{"formula": "rock-salt VC", "sg": "Fm-3m, No. 225", "xc": "DFT-PBEsol", "density of states within about 0.2 eV of the Fermi level [states/eV per atom]": 0.544, "mean Fermi velocity [10⁵ m/s]": 4.794, "shear modulus (Hill average) [GPa]": 229.9, "Young's modulus (Hill average) [GPa]": 559.6, "elastic constant C11 [GPa]": 707.0, "elastic constant C12 [GPa]": 140.4, "experiment": "shear modulus = 159 GPa, Young's modulus = 434 GPa (B1)"}
{"formula": "hexagonal ZnTe", "sg": "P6_222, No. 180", "xc": "DFT-PBEsol", "lowest optical phonon at the zone centre (negative if imaginary) [cm⁻¹]": 45.83}
{"formula": "tetragonal Fe2PtPd9", "sg": "P4/mmm, No. 123", "xc": "DFT-PBE", "density of states within about 0.4 eV of the Fermi level [states/eV per atom]": 1.079, "spin polarisation near the Fermi level [%]": -29.51, "largest spin moment on one atom [μB]": 3.241}
{"formula": "A15 Ti3Ir", "sg": "Pm-3n, No. 223", "xc": "DFT-PBEsol", "remark": "doubtful: it includes the strain energy of another functional's geometry", "formation energy [eV/atom]": -0.6}
{"formula": "rhombohedral LaRu2BiO6", "sg": "R32, No. 155", "xc": "DFT-PBEsol", "density of states within about 0.2 eV of the Fermi level [states/eV per atom]": 0.553, "spin polarisation near the Fermi level [%]": -60.08, "largest spin moment on one atom [μB]": 0.736}
{"formula": "InSbTe4", "sg": "Cmmm", "xc": "DFT-r2SCAN", "volume [Å³/atom]": 36}
{"formula": "rhombohedral Sc2Te3", "sg": "R-3m, No. 166", "xc": "SevenNet-l3i5+D3(BJ) (machine-learned potential)", "shear modulus (Hill average) [GPa]": 17.13, "Young's modulus (Hill average) [GPa]": 42.79, "elastic constant C11 [GPa]": 54.44, "elastic constant C12 [GPa]": 12.74, "elastic constant C13 [GPa]": 18.92, "elastic constant C33 [GPa]": 46.04}
{"formula": "rock-salt NbC", "sg": "Fm-3m", "xc": "DFT-PBEsol", "remark": "without LO-TO splitting", "highest zone-center phonon frequency [cm-1]": 545, "experiment": "zone-centre TO phonon = 17 THz (zone-centre optical mode, TO and LO not distinguished)"}
{"formula": "rhombohedral BeZn3S4", "sg": "R3m, No. 160", "xc": "DFT-PBEsol", "hole mass (harmonic mean over directions) [m_e]": 0.419}
{"formula": "hexagonal Cs4SnPI3", "sg": "P-6m2, No. 187", "case": "+1% uniaxial strain along [0001]", "xc": "SevenNet-l3i5+D3(BJ) (machine-learned potential)", "energy relative to the unstrained cell [meV/atom]": 0.451, "uniaxial stress, positive in tension [GPa]": 0.264}
{"formula": "monoclinic HfSnO4", "sg": "Cm, No. 8", "xc": "HSE06@PBE", "calculated smallest direct gap [eV]": 4.643}
{"formula": "AlNi", "sg": "P3m1", "xc": "PET-OMat-S (machine-learned potential)", "volume [Å³/atom]": 13, "experiment": "AlNi (Pm-3m): volume = 11.96 Å³/atom (diffraction)"}